Calculated properties

ordered Hf$_{0.4}$Ti$_{0.6}$N (R$\bar{3}$m) (+1% biaxial strain in the (0001) plane) was studied in PBE, where its N(E) within ~0.2 eV of E$_{F}$ equals 0.408 states/eV per atom, its elastic strain energy equals 3.028 meV atom⁻¹ and its mean in-plane stress (negative in compression) equals 4.542 GPa.
HfNiLa$_{2}$O$_{6}$ (P4/mmm) was studied in PBE, where its N(E) within ~0.2 eV of E$_{F}$ equals 0.162 states/eV per atom and its spin polarization ratio near the Fermi energy equals 14.20 %.
TaCuS$_{3}$ (Amm2) was studied in LAK, where its N(E) within ~0.2 eV of E$_{F}$ equals 0.326 states/eV per atom.
Within vdW-DF-cx, fcc elemental rhodium is found to have a N(E) within ~0.2 eV of E$_{F}$ of 1.276 states/eV per atom, a Fermi-surface average of v$_{F}$ of 6.194 10⁵ m/s, a polycrystalline shear modulus in the Voigt-Reuss-Hill approximation of 171.1 GPa, an E$_{VRH}$ of 429.7 GPa, an elastic stiffness coefficient c$_{11}$ of 463.0 GPa and an elastic stiffness coefficient c$_{12}$ of 208.0 GPa. When it is measured, the shear modulus is 147 GPa (fcc), the Young's modulus is 372 GPa (fcc), the C11 is 413 GPa (single crystal) and the C12 is 193.5 GPa (single crystal, 300 K).
Within MS2, GaBC (P$\bar{6}$m2) (on the lattice of AlBC) is found to have a N(E) within ~0.2 eV of E$_{F}$ of 0.180 states/eV per atom and a Fermi-surface average of v$_{F}$ of 11.19 10⁵ m/s.
ordered Zr$_{0.5}$Ti$_{0.5}$Ir$_{2}$ (F$\bar{4}$3m) was studied in r2SCAN, where its N(E) within ~0.2 eV of E$_{F}$ equals 1.030 states/eV per atom.
Within PBE+D3(BJ), SbVP$_{2}$Cl$_{2}$ (P$\bar{6}$m2) is found to have a N(E) within ~0.2 eV of E$_{F}$ of 0.519 states/eV per atom and a spin polarization ratio near the Fermi energy of -3.76 %.
Within r2SCAN, PbVS$_{2}$ (P6$_{3}$/mmc) (-2% biaxial strain in the (11-20) plane) (remark: doubtful) is found to have a N(E) within ~0.2 eV of E$_{F}$ of 0.315 states/eV per atom.
Within revPBE, AuNi$_{7}$ (Fm$\bar{3}$m) (on the lattice of CuNi7) is found to have a N(E) within ~0.2 eV of E$_{F}$ of 1.528 states/eV per atom, a spin polarization ratio near the Fermi energy of -79.69 % and a maximum local spin moment of 0.685 μB.
AgTh$_{2}$ (I4/mcm) was studied in LDA, where its N(E) within ~0.2 eV of E$_{F}$ equals 1.319 states/eV per atom.
Within PBEsol, ordered Zr$_{0.5}$Ti$_{0.5}$NiSi$_{2}$ (Pm) is found to have a N(E) within ~0.2 eV of E$_{F}$ of 0.326 states/eV per atom.
Within r2SCAN, Nb$_{3}$Sc (P2/m) (-2% uniaxial strain along [100]) is found to have a N(E) within ~0.2 eV of E$_{F}$ of 1.229 states/eV per atom.
Within r2SCAN, HgNiF$_{3}$ (Pm$\bar{3}$m) is found to have a N(E) within ~0.2 eV of E$_{F}$ of 0.347 states/eV per atom, a spin polarization ratio near the Fermi energy of 45.10 % and a maximum local spin moment of 1.802 μB.
Within PBEsol, ordered Hf$_{0.25}$Ti$_{0.75}$Si (Pmmm) is found to have a N(E) within ~0.2 eV of E$_{F}$ of 0.551 states/eV per atom.
eta-Sn$_{4}$Au (Ccce) was studied in LDA, where its N(E) within ~0.2 eV of E$_{F}$ equals 0.439 states/eV per atom.
B82 InNi$_{2}$ (at 10 GPa) was studied in revPBE (remark: doubtful: the average over energy may be far from the value at the Fermi level itself, and can even change the other way), where its N(E) within ~0.2 eV of E$_{F}$ equals 0.663 states/eV per atom.